DFT results

Task: estimate the WC result for iron platinum in P4/mmm, no. 123 (on the lattice of TaPt).
Answer: electronic density of states near the Fermi level (within about 0.2 eV) 0.773 states/eV per atom, mean carrier speed at the Fermi energy 4.594 10⁵ m/s, spin polarization near E_F -46.94 % and largest local magnetic moment (spin contribution) 3.132 μ_B
When FePt (P4/mmm) is measured, the ordered moment is 2.8 μB (for Fe, by neutron diffraction, on a bulk sample).

Q: What does LDA give for ScCo₂BSi in I4mm, no. 107?
A: The electronic density of states near the Fermi level (within about 0.2 eV) is 0.384 states/eV per atom.

Task: estimate the vdW-DF-cx result for Zr₂In in P6₃/mmc, no. 194.
Answer: electronic density of states near the Fermi level (within about 0.2 eV) 1.084 states/eV per atom

Q: What does HSE06 give for full-Heusler VRu₂Si (at 7.5 GPa) (remark: not the ground state)?
A: The electronic density of states near the Fermi level (within about 0.2 eV) is 0.408 states/eV per atom, the spin polarization near E_F is 99.68 % and the largest local magnetic moment (spin contribution) is 1.113 μ_B.